First-principles data

| Compound | Symmetry | System | experiment | Theory | Remark | Calculated band-gap energy [eV] |
|---|---|---|---|---|---|---|
| Ga4As3Bi | P-43m | - | - | hybrid DFT (HSE06) | - | 0.3 |
| ZrMn6AlInSn4 | P-6m2 | - | - | BEEF-vdW | - | 0.0 |
| Pt2SSe3 | Cm | nanosheet, number of layers: 2 | - | HSE06+D3(BJ) | - | 1.1 |
| Ti8FeCo3In4 | P1 | - | - | BEEF-vdW | - | 0.0 |
| CrCo3 | - | (0001) film, about 8 Å thick, with Ir for the outermost Co | - | PBEsol+SOC | - | 0.0 |
| HfTe4 | P4/mcc | - | - | hybrid DFT (HSE06) | - | 0.0 |
| RbNa2Bi | Fm-3m | (110)-oriented surface, 11.3 Å thick layer | - | DFT (PBEsol) | doubtful: the gap is so narrow that the bands may be crossed or inverted | 0.0 |
| Pb4SnSe2STe2 | Amm2 | - | - | DFT (r2SCAN) | - | 0.6 |
| Cd5Se4Te | I-4 | (100)-oriented surface, 19.5 Å thick layer | CdSe0.8Te0.2 (alloy, P63mc): band gap = 1.56 eV (film, optical absorption) | hybrid DFT (HSE06) | - | 1.4 |
| Zr7TaCo2Ni2 | Cmm2 | - | - | DFT (PBEsol) | - | 0.0 |
| NaBeP | P4/nmm | (101)-oriented surface, 13.0 Å thick layer | - | DFT (r2SCAN) | - | 1.0 |
| CuO | Fm-3m | - | - | r²SCAN-L | - | 0.0 |
| Y2ZnGa3 | P3m1 | - | - | hybrid DFT (HSE06) | - | 0.0 |
| PbCd2SeTe2 | Cm | (010) surface, 11.3 Å film | - | MGGAC | - | 1.9 |
| TaTiPtAl3 | P63mc | - | - | hybrid DFT (HSE06) | - | 0.0 |
| GaF3 | R-3m | - | GaF3 (R-3c): band gap = 9.8 eV | DD-r²SCANH | - | 11.0 |